Formula  Symmetry  Theory  Mean atomic volume [Å^3/atom]  lab value
Pt$_{2}$SrSi$_{2}$  #129  PBE  18.6  -
NiYCa$_{2}$  #63  r²SCAN  31.1  -
FeRhO4  Cmmm  r²SCAN  9.6  -
Ni$_{2}$Ta$_{5}$Ge$_{3}$  #11  r²SCAN  15.5  -
CoFeMnAs  #216  r²SCAN  11.5  -
CuNiO$_{2}$H$_{2}$F$_{2}$  #43  r²SCAN  8.7  -
MgCeF$_{6}$  #225  r2SCAN+rVV10  17.7  -
Cu2Mn4Se5  Cm  r²SCAN  22.8  -
Cr3S4-type FeTi2S4  C2/m  r²SCAN  16.9  -
KAgSe  I41/amd  PBE  41.1  KAgSe (P4/nmm): volume 25.84 Å³/atom (diffraction)
Tl2HfF6  Fm-3m  r2SCAN+rVV10  17.7  -
Bi2O2Te  I4/mmm  r²SCAN  20.4  -
CoCsO$_{2}$  #9  r²SCAN  17.9  -
ilmenite-type MnNaCl$_{3}$  -  r2SCAN+U  23.4  volume 23.36 Å³/atom (diffraction)
ZrNaKF$_{6}$  #149  PBE  16.8  -
TaAc$_{2}$LiO$_{6}$  #14  PBEsol  13.2  -